formula; space group; case; theory; remark; net magnetic moment μ [μ_B/atom]; measured
Mn2Ga5; P4/mbm, #127; under 12 GPa; revTPSS; -; 0.55; Mn2Ga5 (P4/mbm) at ambient pressure: saturation moment per atom = 0.3871 μB (magnetisation measurement)
Fe5SnAl4; P4/mmm; -; DFT-LDA; -; 0.23; -
Bi2RuNiO6; P4/mmm; -; r2SCAN meta-GGA; -; 0.38; -
Fe6GaCd; P4/mmm, #123; -; optB86b-vdW; -; 1.81; -
CaFe7O12; Im-3, #204; -; GGA-PBEsol; not the ground state; 0.70; -
BaVNiP2; I-4m2, #119; (001)-plane biaxial strain: +2%; HSE06 hybrid DFT; -; 0.20; -
PuSb; P4/mmm, #123; -; PBEsol+SOC; -; 2.69; PuSb (Fm-3m): saturation moment per atom = 0.34 μB (single crystal, 5 K, SQUID magnetization)
CoNiZnO4; Imma, #74; -; HSE06 hybrid DFT; -; 0.14; -
CrBrI2; Ama2, #40; -; rVV10; not the ground state; 0.75; -
IrCo5; P-62m, #189; sheared by +3.6% between the [1-100] and [0001] axes; r2SCAN-L; -; 1.48; -
Mn2W5; C2/m, #12; -; r2SCAN meta-GGA; -; 0.53; -
MgTaCo4Ga2; P4/mmm; +1.5% uniaxial strain along [110]; OFR2; -; 0.17; -